Computed values

HSE06+D3 gives CS2 (carbon disulfide) (space group P42/mnm) (at 0.5 GPa) a theoretical Eg^dir of 3.843 eV, a C11 of 6.95 GPa, a C12 of 7.60 GPa, a C13 of 4.79 GPa, a C33 of 8.19 GPa and a C44 of 1.97 GPa.
TASK predicts that LaGaN2 (space group P3121) has a theoretical Eg^dir of 4.046 eV.
LDA predicts that C14H4Se12 (space group P21) (on the lattice of C14H4S12) has a theoretical Eg^dir of 1.010 eV.
HSE06+D3(BJ) predicts that HfSeTe (space group Immm) (at 4.5 GPa) (remark: doubtful) has a theoretical Eg^dir of 0.727 eV.
GW (G₀W₀@r2SCAN) predicts that GaRbBr6 (space group P1) has a theoretical Eg^dir of 5.147 eV.
PBEsol predicts that zircon-type scandium phosphate (space group I41/amd) (+1.6% uniaxial strain along [100]) has a theoretical Eg^dir of 4.880 eV.
optB88-vdW gives PtSSe (space group P3m1) (+1% uniaxial strain along [11-20]) (remark: doubtful: the gap is so narrow that the bands may be crossed or inverted) a theoretical Eg^dir of 0.481 eV.
r2SCAN+D3(BJ) predicts that C3H5NS2 (space group P-1) (at 3 GPa) has a theoretical Eg^dir of 2.746 eV.
N12-SX gives C5H4N2O3Se2 (space group P-1) (on the lattice of C5H4N2O3S2) a theoretical Eg^dir of 3.091 eV.
PBEsol+D3(BJ) gives Cu2CdSiTe4 (space group Ama2) (remark: doubtful: the gap is so narrow that the bands may be crossed or inverted) a theoretical Eg^dir of 0.093 eV.
PBEsol gives Rb2Hg3Ti2S8 (space group P-1) a theoretical Eg^dir of 1.958 eV.
PBEsol0 gives β-magnesium molybdate (-0.75% biaxial strain in the (001) plane) a theoretical Eg^dir of 6.103 eV. When unstrained MgMoO4 (C2/m) is measured, the band gap is 4.97 eV (single crystal, optical absorption edge).
HSE12 gives Mg2Sc2S3Te2 (space group P-3m1) (on the lattice of Mg2Al2S3Te2) a theoretical Eg^dir of 2.667 eV.
PBE0-1/3 predicts that chalcopyrite magnesium germanium arsenide (+1.2% biaxial strain in the (100) plane) has a theoretical Eg^dir of 2.559 eV.
HSE06 predicts that BaMg2P2O8 (space group P-3) (-2% biaxial strain in the (0001) plane) has a theoretical Eg^dir of 6.781 eV, an E_strain of 5.055 meV atom⁻¹ and an average in-plane stress (tensile positive) of -2.421 GPa.
PBEsol predicts that Ge2N2O (space group Cmc21) (-1.5% uniaxial strain along [100]) has a theoretical Eg^dir of 2.971 eV.
HSEsol gives rock-salt rubidium fluoride (space group Fm-3m) (-1% uniaxial strain along [110]) a theoretical Eg^dir of 7.776 eV. When unstrained RbF (NaCl structure, Fm-3m) is measured, the band gap is 10.3 eV.
r2SCAN gives SnAg2BeSe4 (space group I-42m) (+1% biaxial strain in the (001) plane) (remark: doubtful: the gap is so narrow that the bands may be crossed or inverted) a theoretical Eg^dir of 0.125 eV.
rev-vdW-DF2 predicts that bismuthinite (bismuth sulfide) (space group Pnma) (-1% uniaxial strain along [001]) has a theoretical Eg^dir of 1.256 eV. Experiment gives Bi2S3 (Pnma) a smallest direct gap of 1.7 eV (electrodeposited film).
mTASK gives a nanosheet of ScGeBiTe4 (+1.5% biaxial strain in its plane) a theoretical Eg^dir of 1.250 eV.
r2SCAN0 predicts that TiMgS3 (space group C2/c) (on the lattice of MgSiS3) has a theoretical Eg^dir of 3.179 eV.
HSE06@PBE gives AlInS3 (space group P63/mmc) (-2% biaxial strain in the (10-10) plane) a theoretical Eg^dir of 2.341 eV.
PBEsol+D3 predicts that BaZnO2 (barium zincate) (space group P3121) has a theoretical Eg^dir of 2.340 eV.
HSE06 gives spinel magnesium orthogermanate a theoretical Eg^dir of 5.282 eV and a harmonic average of the effective mass of holes over crystal directions of 0.933 m0. Experimentally, Mg2GeO4 (spinel, Fd-3m) has an optical gap of 5.1 eV (film, spectroscopic ellipsometry).